* MoCSi in I4mm, ε_biax = -0.8% in the (001) plane: PBEsol volume 11.3 Å³ per atom
* HfTi3O8 in Cmmm: PBE volume 11.2 Å³ per atom
* RhIr2NbO8 in Imm2: PBEsol volume 10.9 Å³ per atom
* NaSbSe2 in R-3m: MACE-MPA-0 (machine-learned potential) volume 26.7 Å³ per atom
* BeCu4O6 in R-3m: PBE volume 11.7 Å³ per atom
* Al2PSb in R3m, at 2 GPa: PBE+D3 volume 24.1 Å³ per atom
* tungsten (W): LDA volume 15.4 Å³ per atom; vs experiment: volume = 15.85 Å³/atom (298 K, diffraction)
* Mo4SSe7 in Pm, ε_biax = -0.75% in the (001) plane: rev-vdW-DF2 volume 19.9 Å³ per atom
* EuCaHfTiO6 in F-43m: MACE-MPA-0 (machine-learned potential) volume 13.0 Å³ per atom
* Mg2CuO3 in Immm, [010] axis strained uniaxially by -1.6%: MACE-MPA-0 (machine-learned potential) volume 9.6 Å³ per atom
* SiSn in I-4m2, at 2 GPa: PBEsol volume 20.5 Å³ per atom
* Sc5Al2N7 in R-3m, +4.5% uniaxial strain along [11-20]: PET-OMAD-S+D3(BJ) (machine-learned potential) volume 10.4 Å³ per atom